Simulation summary

Formula, Space group, Functional, Result, measured
Ba5Hf3Sb2O15, Cmcm, r2SCAN, enthalpy of formation -3.08 eV per atom, -
cubic Ag2 La1 Mg1, "Fm3̄m, no. 225", r2SCAN, ρ 6.65 g/cc; decomposition energy (negative if stable) 24 meV atom⁻¹; E_coh 3.10 eV per atom; DOS at EF 1.10 per eV per atom, -
monoclinic Cl6 Hg1 Zn2, "C2, no. 5", r2SCAN+rVV10, atomic volume 25.5 Å³/atom, -
CsCuHfS3, Cmcm, HSE06, calculated minimum direct band gap 1.67 eV, "band gap 1.7 eV (powder, diffuse reflectance)"